Calculated properties

Formula  Space group  Case  Method  Result  lab value
Na2ZrCl6  R-3, #148  -  HSE06  computed band gap 4.91 eV  -
silicon–germanium containing 5% germanium and 10^20.3 boron atoms/cm³, annealed at 300 °C following growth at 900 °C in a hydrogen ambient of 10^−1 bar  -  -  Ours   (r2SCAN)  log10 of the holes per cm³ 20.30; supersaturation 0.313 eV  -
CsLaZnTe3  Cmcm, #63  H interstitial  r2SCAN+rVV10, against HSE06's band edges  defect's donor level, below the conduction-band bottom 1.34 eV; defect's acceptor level, above the valence-band top 0.93 eV; defect's deepest level, from the nearer band edge 0.93 eV  -
LuRu  Pm-3m, #221  -  r2SCAN+rVV10  computed band gap 0.00 eV  -
SrAl6  P42/mnm, #136  -  r2SCAN  formation energy -0.11 eV per atom  -
Pt2InSn2  P63/mmc, #194  (10-10) face  RPBE  adsorption energy of C by RPBE 4.18 eV; adsorption energy of CH3 by RPBE 0.99 eV; adsorption energy of C less that of CH3 by RPBE 3.19 eV  -
SnS2  P42/nmc, #137  -  r2SCAN+rVV10  density 3.92 g/cm³; energy above competing phases 107 meV/atom; cohesive energy 3.62 eV/atom  SnS2 (P-3m1): cohesive energy 3.49 eV per atom (heats of formation); SnS2 (hexagonal, P-3m1): density 4.5 g/cm³
ottemannite Sn2S3  -  -  HSE06+D3  magnetic moment 0.00 μB per atom  -
HgInAsSe  R3m, #160  (01-18) face  PBE  surface energy 0.30 J/m²  -
HfP2  Pnma, #62  (111) face  r2SCAN  surface energy 1.28 J/m²  -
Rh7Ga8H  P4mm, #99  spin polarization neglected  r2SCAN  volume 13.4 Å³ per atom  -
LiTaSe3  C2  -  HSE06  computed band gap 1.08 eV  -
LiGa2Te4  P-3m1  (0001) surface  r2SCAN  work function 4.77 eV  -
Mg2OsH6  Fm-3m  Li on Mg's site  the study of a defect (r2SCAN, against HSE06's band edges)  defect's formation energy in mid-gap, under the growth that favours it 0.96 eV  -
Li3CaMnN3  R-3, #148  -  r2SCAN  formation energy -0.81 eV per atom  -
Na2ZnO2  Ibam, #72  -  r2SCAN  magnetic moment 0.00 μB per atom  -
Ba2BiInO6  R-3  -  HSE06  magnetic moment 0.00 μB per atom  -
Si, doped with 10^16.9 cm⁻³ Zn and 10^16 cm⁻³ P, grown at 1100 °C with 10^−2 bar of hydrogen, annealed at 675 °C  -  -  HSE (25% exact exchange in Si, 33% in Ge) defect energies with mass action  log10 of the holes per cm³ 16.66; supersaturation 0.261 eV  -
Sr-åkermanite (Sr2MgSi2O7)  P-421m, #113  ion: Cu, by: interstitial  the learned potential PET-MAD (on structures that it relaxed and DFT didn't)  migration barrier for interstitial Cu, by a learned potential 1.18 eV; migration barrier for interstitial Cu in all three directions, by a learned potential 1.22 eV  -
ZrRe53  P-6m2  -  PBEsol  volume 14.7 Å³ per atom  -
La3Cu2Si4  P-62m  -  r2SCAN  largest atomic moment 0.09 μB; magnetisation 0.06 T; size of the spin polarisation at Fermi level 46 %; lead of parallel spins over the best other order 20 meV per magnetic atom  -
Ta6N2H  P-31m  (11-21) surface  r2SCAN  surface energy 2.26 J/m²  -
ZrO2: monoclinic ZrO2 with 1 Nb added, and 2 O and 1 Zr removed, in charge state +2, structure 24a4c6  -  -  r2SCAN  energy from the start -0.54 eV  -
alpha-Sr3(PO4)2  R-3m, #166  -  r2SCAN+rVV10  volume 12.6 Å³ per atom  volume 12.76 Å³/atom (diffraction)